crystal; symmetry; system; theory; remark; result; experiment
Ta7Mn3B8; P6/mmm, No. 191; -; PBE; -; atomic volume 10.9 Å^3/atom; -
Ga3AlO6; R32, No. 155; R32 order with 38% unlike pairs; PBE; -; heat of formation -2.11 eV/atom; -
GaSbAs2; R3m, No. 160; on the lattice of GaAlAs2; PBE; without LO-TO splitting; ω_max(Γ) 199 cm⁻¹; -
ScGaO3; P63/mmc, No. 194; -; r2SCAN; -; atomic volume 11.0 Å^3/atom; -
super-tetragonal BiFeO3; -; +3% biaxial strain in the (001) plane, other dimensions held; rev-vdW-DF2; -; "highest spin magnetic moment among all atomic sites 3.719 μB; strain energy 17.85 meV per atom; average in-plane normal stress (+ tensile, − compressive) 7.120 GPa"; BiFeO3 (R3c): ordered moment 3.9 μB (for Fe, give or take 0.2, including the spin that spreads onto neighbouring oxygen, at 5 K, by inelastic neutron scattering, on a single crystal)
SiO2; Fd-3m, No. 227; -; GW (G0W0 from PBEsol); -; theoretical band-gap energy 8.62 eV; SiO2 (phase not stated): band gap 9.0 eV (300 K)
Fe2Pt3Pd3; P4mm; +2.4% biaxial strain in the (001) plane, other dimensions held; PBEsol; -; "near-Fermi-level density of states (DOS, window half-width ≈ 0.2 eV) 1.068 states/eV per atom; spin polarization near the Fermi level -40.36 %; highest spin magnetic moment among all atomic sites 3.275 μB; average in-plane normal stress (+ tensile, − compressive) 10.33 GPa"; -
NaGaSSe; R3m, No. 160; -; LDA; -; atomic volume 19.5 Å^3/atom; -
HfTiO4; P21/m, No. 11; -; SCAN; -; theoretical band-gap energy 3.65 eV; HfTiO4 (orthorhombic, Pbcn): optical gap 3.42 eV (film, annealed, indirect allowed transition, XPS Hf:Ti 0.38:0.62, optical absorption)
ZrW3O8; P-4m2; -; revPBE; -; theoretical band-gap energy 0.00 eV; -
Si3CGe2; P3m1, No. 156; -1.5% biaxial strain in the (10-10) plane; vdW-DF; -; near-Fermi-level density of states (DOS, window half-width ≈ 0.2 eV) 0.105 states/eV per atom; -
Gd2O3; P-3m1, No. 164; on the lattice of La2O3; HSEsol; -; theoretical band-gap energy 4.80 eV; unstrained Gd2O3 (Ia-3): band gap 5.3 eV (approximate)
Co3PtSi4; R3, No. 146; +2% uniaxial strain along [0001], other dimensions held; LAK; -; near-Fermi-level density of states (DOS, window half-width ≈ 0.2 eV) 0.440 states/eV per atom; -
LiFeAs; P4/nmm, No. 129; -; LAK; -; "near-Fermi-level density of states (DOS, window half-width ≈ 0.2 eV) 0.461 states/eV per atom; spin polarization near the Fermi level -19.69 %; highest spin magnetic moment among all atomic sites 2.823 μB"; -
SrHF; F-43m, No. 216; +1.5% biaxial strain in the (001) plane, other dimensions held; HSE06@PBE; -; theoretical minimum direct band gap 5.921 eV; -
Mg2CdZnO4; P4/mmm; -; HSE06; -; theoretical band-gap energy 1.83 eV; -
BaMoP2O8; C2/m, No. 12; -; PBEsol; -; heat of formation -2.46 eV/atom; -
Sn4S7Se; R3m, No. 160; -1.6% biaxial strain in the (10-10) plane; LDA; -; "lattice parameter c 17.44 Å; ρ_calc 4.817 g/cm^3; ⟨d_NN⟩ 2.554 Å; minimum first-shell distance around S 2.538 Å; first-shell S bond distance (max.) 2.575 Å; out-of-plane strain normal to (10-10) 0.989 %"; -
SnSiO4; R-3m; -; HSE06; -; theoretical band-gap energy 3.35 eV; -
ScB5N6; R32, No. 155; at 0.5 GPa; PET-MAD-S 1.6+D3(BJ) (machine-learned potential); -; atomic volume 9.5 Å^3/atom; -
Ta4Co6RhCu; Cm, No. 8; at 3 GPa; PBEsol; -; "near-Fermi-level density of states (DOS, window half-width ≈ 0.4 eV) 1.260 states/eV per atom; spin polarization near the Fermi level -7.65 %; highest spin magnetic moment among all atomic sites 0.846 μB"; -
VMo3N2; C2/m, No. 12; -; PET-OMat-S (machine-learned potential); -; heat of formation -0.45 eV/atom; -
Na4LiF5; R-3m; +1% uniaxial strain along [0001]; PBEsol; -; "strain energy 0.270 meV per atom; uniaxial stress (tension positive) 0.804 GPa"; -
Sc3TaO7; C2221; -2% biaxial strain in the (001) plane; PBE; -; "first-shell Ta bond distance (max.) 2.019 Å; out-of-plane strain normal to (001) 1.516 %"; -